When I<sub>Se</sub> in Li<sub>2</sub>Mg<sub>3</sub>As<sub>2</sub>Se [P4/mmm] (sublattice concentration 1/4) is calculated with PET-OMAD-S (machine-learned potential), the substitutional energy is 1.2 eV.
We ran r²SCAN+rVV10 on v<sub>N</sub><sup>×</sup> (site 7 of 8) in Si<sub>5</sub>GeN<sub>8</sub> [Pm] (calculated in a cell of 42 atoms) (remark: doubtful) and found that its total magnetic moment per cell is 1 μB.
We ran PBEsol+D3 on In<sub>Al</sub><sup>×</sup> in InAlO<sub>3</sub> [R32] (40-site supercell, all Δμ = 0 relative to the elemental phases) (remark: doubtful: it includes the strain energy of another functional's geometry) and found that its ΔE<sub>f</sub> is 3.5 eV.
We ran DFT (PBEsol) on Sr<sub>2</sub>CN<sub>2</sub>Cl<sub>2</sub> [C2/m] and found that its a-axis lattice constant is 9.606 Å, its lattice constant b is 4.231 Å, its lattice parameter c is 7.190 Å and its β angle of the conventional unit cell is 98.22 deg. As measured, it has a = 9.623, b = 4.251, c = 7.25 Å (single crystal, single-crystal structure determination, on the paper's own axes).
We ran PBEsol+D3(BJ) on v<sub>Mg</sub><sup>×</sup> in MgZnGe<sub>2</sub>O<sub>6</sub> [R3] (calculated in a cell of 40 atoms) and found that its theoretical widest band gap in the vicinity of the Fermi level is 2.613 eV and its theoretical HOMO-LUMO gap is 0.000 eV.
We ran PBEsol+D3(BJ) on Sn<sub>3</sub>S<sub>5</sub>Se [R3] and found that its hole eff. mass (directional harmonic avg.) is 0.692 m_0.
When CaHfNi<sub>10</sub> [P6/mmm] is calculated with revPBE, the near-Fermi-level density of states (DOS, window half-width ≈ 0.4 eV) is 1.096 states/eV per atom, the spin polarization around the Fermi energy is -24.13 % and the largest atomic spin magnetic moment is 0.324 μB.
We ran DFT-LDA on Hf2IrAgSn2 [R3m] and found that its a-axis lattice constant is 4.453 Å and its lattice parameter c is 21.74 Å.
We ran r²SCAN+D3(BJ) on a sheet of skippenite (Bi<sub>2</sub>Se<sub>2</sub>Te) (layer number N = 1) and found that its mean NN distance is 2.938 Å, its geometric thickness (center to center of the outermost atoms) is 7.275 Å and its a-axis lattice constant is 4.217 Å.
We ran DFT (PBE) on GaAl<sub>3</sub>PAs<sub>3</sub> [R3m] and found that its heat of formation is -0.5 eV/atom.
We ran DFT (PBE) on the GdScSi<sub>2</sub>(110) surface [Amm2] (8.4 Å thick layer) and found that its net magnetization is 1.8 Bohr magnetons per atom.
We ran rev-vdW-DF2 on the PtCu<sub>2</sub>(100) surface [I4/mmm] (6.9 Å thick layer) and found that its theoretical band gap is 0.0 eV.
When the (010) surface of Pt2GeSi [P21/m] (5.5 Å film) is calculated with PET-OMat-S (machine-learned potential), the surface energy is 1.2 J m⁻².
When the Al<sub>4</sub>BiAs<sub>2</sub>Sb(11-20) surface [R3m] (6.4 Å thick layer) is calculated with DFT (PBE), the mean NN distance is 2.536 Å, the z<sub>max</sub> − z<sub>min</sub> of the slab's atomic positions is 5.166 Å and the shortest nearest-neighbor distance is 2.447 Å.
When a (001) film of manganese monophosphide (MnP) (thickness ≈ 9 Å) is calculated with DFT (PBE), the net magnetization is 0.9 Bohr magnetons per atom.
We ran DFT (PBE) on Cs [Im-3m] and found that its V/N is 84 A^3/atom. In the lab, it shows a volume of 110.45 Å³/atom (5 K, diffraction).